DFT results

Dy2O3 (Ia-3); LAK; energy of formation -3.88 eV/atom; vs expt.: formation enthalpy = -1864 kJ/mol (powder, 298.15 K, assessed combustion and solution calorimetry)
KPb2Cl5 (potassium lead chloride) (P21/c); r2SCAN+D4 (remark: it relaxed far from the starting structure); energy of formation -1.67 eV/atom
Na2Ti6O13 (disodium hexatitanate) (C2/m); HSE06; energy of formation -3.04 eV/atom; vs expt.: formation enthalpy = -6320 kJ/mol (powder, 298.15 K, hydrofluoric acid solution calorimetry)
lacunar spinel GaV4Se8 (F-43m); revPBE+D3; energy of formation -0.71 eV/atom
Bi2Mg2Ca (P-3m1); LAK; energy of formation -0.51 eV/atom
BiKSe2 (R-3m); vdW-DF2; energy of formation -0.86 eV/atom
Os2KO6 (Fd-3m); vdW-DF-cx; energy of formation -1.27 eV/atom
Ni3Nb (Pmmn); PBEsol; energy of formation -0.33 eV/atom; vs expt.: formation enthalpy = -130 kJ/mol (give or take 0.049, by calorimetry)
HgBaS2 (Pmc21); r2SCAN0; energy of formation -1.48 eV/atom
AlPd2 (Pnma); r²SCAN; energy of formation -0.81 eV/atom
chromium aluminium carbide MAX phase; optB86b-vdW; energy of formation -0.21 eV/atom
In4P6S18 (P21/c); r²SCAN; energy of formation -0.49 eV/atom